Simulation summary

Task: estimate the DFT (PBEsol) result for Sc4Zn3Si in R-3m.
Answer: electronic DOS in a window of about ±0.2 eV centered on the Fermi energy 0.689 states/eV per atom, G_Hill 48.14 GPa, aggregate Young's modulus Y (VRH) 122.2 GPa, stiffness matrix element C11 174.9 GPa, stiffness matrix element C12 55.18 GPa and stiffness matrix element C13 35.20 GPa

Q: What does HSE06 hybrid DFT give for FeVO₄ in I4̄m2?
A: The calculated width of the largest electronic gap close to EF is 3.853 eV, the calculated energy separation between the highest filled and lowest empty states is 3.853 eV and the maximum local spin moment is 3.936 μB.
Measurements on FeVO4 (P-1) find an ordered moment of 4.51 μB (for Fe, the largest of three sites, along the ellipse's major axis, at 2 K, by neutron diffraction). Measurements on FeVO4 (phase I, P-1) find a band gap of 2.1 eV.

Task: estimate the DFT (PBEsol) result for the neutral Al vacancy (V_Al) in TiTaAl₂ in P4/mmm (32-atom cell).
Answer: electronic DOS in a window of about ±0.4 eV centered on the Fermi energy 0.663 states/eV per atom

Q: What does DFT (PBEsol) give for a (010)-oriented surface of Ti₅TaCo₆ in Cmmm (12.5 Å film)?
A: The electronic DOS in a window of about ±0.2 eV centered on the Fermi energy is 0.970 states/eV per atom, the spin polarization around the Fermi energy is 16.19 % and the maximum local spin moment is 0.741 μB.

Task: estimate the r2SCAN meta-GGA result for a (110)-oriented surface of MnP-type ZrTe in Pnma (10.0 Å film).
Answer: vacuum work function 3.83 eV

Task: estimate the HSE06 hybrid DFT result for Sr-site Ba (Ba_Sr) in SrAuSi in P3̄m1 (1 in 18) (remark: doubtful: it includes the strain energy of another functional's geometry).
Answer: substitution energy 0.17 eV

Q: What does DFT-LDA give for a sheet of NbTe2 in P-6m2 (3 layers)?
A: The vacuum work function is 5.42 eV.

Task: estimate the HSE06 hybrid DFT result for a (10-10) film of LiTl2TiCl6 (about 12 Å thick (on the ordered crystal's own axes), with I for the outermost Cl).
Answer: maximum local spin moment 0.847 μB

Q: What does rev-vdW-DF2 give for the neutral Te vacancy (V_Te) (site 1 of 3) in Sb₂SeTe₂ in P1̄ (30-atom cell)?
A: The average outward relaxation of the first-neighbor shell around the defect is -0.162 Å and the maximum host-atom displacement is 0.433 Å.

Task: estimate the HLE17 result for SrCa2O3 in P-3m1.
Answer: directionally averaged hole effective mass (harmonic mean) 1.043 m_0

Q: What does r²SCAN0 give for neutral interstitial C (Cᵢ) in CuN₃C₃H₄Cl in P1̄ (24-atom cell)?
A: The calculated energy separation between the highest filled and lowest empty states is 2.893 eV and the net μ_spin per cell is 2 μB.

Task: estimate the HSE06 hybrid DFT result for a (010)-oriented surface of NbMo₄ in Fmmm (9.0 Å film).
Answer: electronic DOS in a window of about ±0.2 eV centered on the Fermi energy 0.690 states/eV per atom

Q: What does DFT (PBEsol) give for Cs₆Ag₃AuI₂ in C2?
A: The energy relative to the composition-weighted average of Cs₃Au₂I and Cs₃Ag₂I in their C2/c forms is 0.350 meV atom⁻¹.

Task: estimate the DFT (PBEsol) result for a (112̄0)-oriented surface of Co₄NiCu₂ in R3m (6.1 Å film).
Answer: surface energy per unit area 2.58 J/m^2

Task: estimate the DFT (PBEsol) result for a (010)-oriented surface of LaCo₂Ga₅ in Immm (13.7 Å film).
Answer: vacuum work function 4.02 eV

Task: estimate the HSE06 hybrid DFT result for a neutral Sc-on-Ga antisite (Sc_Ga) (site 1 of 2) in ScIn₃Ga₂N₆ in P3m1 (36-atom cell).
Answer: calculated width of the largest electronic gap close to EF 1.974 eV and calculated energy separation between the highest filled and lowest empty states 1.974 eV